First-principles data

Calculations on ReSeTe (P63mc) (on the lattice of WSeTe) with DFT (r2SCAN) yield a calculated energy gap of 0.00 eV.
Measurements on SiO2 (P41212) find a highest zone-centre phonon of 1196 cm⁻¹ (powder, infrared spectroscopy). Calculations on α-cristobalite SiO2 (P41212) with non-SCC DFTB (tight binding) (remark: without LO-TO splitting) yield a maximum zone-center phonon frequency (no LO-TO splitting) of 1179 cm-1.
Calculations on trigonal Mo1 N2 Nb1 (P3̄m1, No. 164) (+4.5% shear deformation between [11̄00] and [0001]) with TPSS yield a D(E) averaged from about 0.2 eV below to about 0.2 eV above EF of 0.390 states/eV per atom.
Calculations on Al2Ge4O11 (P-1) (-1% uniaxial strain along [010]) with rev-vdW-DF2 yield a cell volume per atom of 13.8 Å^3/atom.
With DFT-PBEsol, we obtain for orthorhombic Ge1 Si1 Ta2 (Pmm2, No. 25) (+1% [010] uniaxial strain) a unit-cell parameter a of 3.159 Å, a cell length b of 4.088 Å, a cell parameter along the c axis of 4.985 Å, a D_calc of 11.93 g cm⁻³, an average nearest-neighbor distance ⟨dNN⟩ of 2.679 Å and a min. Ta–1NN distance of 2.669 Å.
With GFN1-xTB (tight binding), we obtain for orthorhombic Mo3 Re1 S8 (Imm2, No. 44) (remark: doubtful: it relaxed to a cell whose proportions differ from the given one's by over 8%) a cell volume per atom of 17.7 Å^3/atom.
With revTPSS, we obtain for monoclinic Co2 Fe3 Pt1 (P2/m, No. 10) a net magnetization of 2.02 Bohr magnetons per atom.
With HSE06@PBE, we obtain for InGa2AlO6 (R3) (+3% biaxial strain in the (0001) plane) a calculated energy gap of 3.47 eV.
Calculations on trigonal Ga1 In1 Se1 Te1 (P3m1, No. 156) (+1.5% shear deformation between [0001] and [112̄0]) with PBE+D3(BJ) (remark: doubtful: the gap is so narrow that the bands may be crossed or inverted) yield a calculated energy gap of 0.05 eV.
Experimentally, Cu2FeSnS4 (I-42m) has a formation enthalpy of -417.3 kJ/mol (298.15 K, calorimetry of reaction from binary sulfides). With DFT (LDA), we obtain for tetragonal CFTS (I4̄2m, No. 121) an E_f of -0.46 eV per atom.
As measured, Al1 Cu1 (C2/m) has a volume of 14.03 Å³/atom (diffraction). Calculations on cubic Al1 Cu1 (Pm3̄m, No. 221) with optB88-vdW yield a cell volume per atom of 13.6 Å^3/atom.
With DFT-PBE, we obtain for hexagonal C2 Si1 Ti1 (P6₃mc, No. 186) (biaxially strained by -3% in the (0001) plane, cell otherwise fixed) a conduction-band effective mass of 0.32 m_0.
Experimentally, unstrained WP2 (C2/m) has a volume of 14.60 Å³/atom (diffraction). With PET-OMAD-S (machine-learned potential), we obtain for monoclinic tungsten diphosphide (C2/m, No. 12) (+2% [001] uniaxial strain) a cell volume per atom of 14.6 Å^3/atom.
Calculations on trigonal Hf2 Se6 Zr1 (P3̄1m, No. 162) (at p = 1.5 GPa) with hybrid DFT (HSE06) yield a calculated energy gap of 0.57 eV.
Calculations on rhombohedral B2 N1 Sb1 (R3m, No. 160) with DFT-PBE yield a cell volume per atom of 12.5 Å^3/atom.
With DFT (r2SCAN), we obtain for tetragonal Al4 Rh1 Ru3 (P4/mmm, No. 123) (P4/mmm site ordering, fraction of unlike pairs = 33%) a cell volume per atom of 13.2 Å^3/atom.